Computed values

Task: estimate the r2SCAN+SOC result for PdS$_2$ (Pa$\bar{3}$) (fixed PdSe$_2$ cell).
Answer: average DOS within approximately ±0.4 eV of the Fermi level 0.604 states/eV per atom

Task: estimate the r2SCAN result for Ta$_7$ZrC$_8$ (P2/m) (under 5 GPa).
Answer: average DOS within approximately ±0.4 eV of the Fermi level 0.296 states/eV per atom

Task: estimate the LDA result for FeCl$_2$ (C2/m) (remark: not the ground state; doubtful).
Answer: average DOS within approximately ±0.4 eV of the Fermi level 1.085 states/eV per atom

Q: What does LDA give for face-centered cubic Co (ferromagnetic (001) sheets with alternating magnetization)?
A: The average DOS within approximately ±0.4 eV of the Fermi level is 2.457 states/eV per atom and the largest on-site spin moment is 0.996 μB.
When Co (cubic close-packed (fcc), nanocrystalline, Fm-3m) is measured, the ordered moment is 1.8 μB (film, 21.6 nm, for Co, 300 K, SQUID magnetometry).

Q: What does LDA give for VAuO$_2$ (R$\bar{3}$m) (FM ordering)?
A: The average DOS within approximately ±0.4 eV of the Fermi level is 0.519 states/eV per atom, the spin polarisation in the vicinity of the Fermi level is 49.60 % and the largest on-site spin moment is 0.910 μB.

Task: estimate the AM05 result for Mo$_5$B$_2$Si T2 phase.
Answer: average DOS within approximately ±0.4 eV of the Fermi level 0.615 states/eV per atom

Q: What does r2SCAN give for BiLiPd$_2$ (Fm$\bar{3}$m)?
A: The average DOS within approximately ±0.4 eV of the Fermi level is 0.401 states/eV per atom.

Task: estimate the LDA result for IrTiO$_4$ (Pmmm) (+2% strain applied along the [010] axis).
Answer: average DOS within approximately ±0.4 eV of the Fermi level 0.291 states/eV per atom

Q: What does PBE give for VMg$_4$N$_4$ (P$\bar{4}$3m) (spin-restricted) (remark: doubtful)?
A: The average DOS within approximately ±0.4 eV of the Fermi level is 0.424 states/eV per atom.

Task: estimate the PBEsol result for Pt$_3$Ru$_3$La$_2$B$_4$ (P6/mmm) (-3% biaxial strain in (10$\bar{1}$0), no Poisson relaxation).
Answer: average DOS within approximately ±0.4 eV of the Fermi level 0.419 states/eV per atom, strain-induced change in total energy 43.43 meV atom⁻¹ and half-trace of the in-plane stress tensor (compression negative) -17.93 GPa

Q: What does LDA give for RuCo2NiSi8 (P4/mmm)?
A: The average DOS within approximately ±0.4 eV of the Fermi level is 0.360 states/eV per atom.

Q: What does r2SCAN give for Ta$_2$WNbSe$_8$ (P3m1) (under 6 GPa) (remark: doubtful)?
A: The average DOS within approximately ±0.4 eV of the Fermi level is 0.498 states/eV per atom.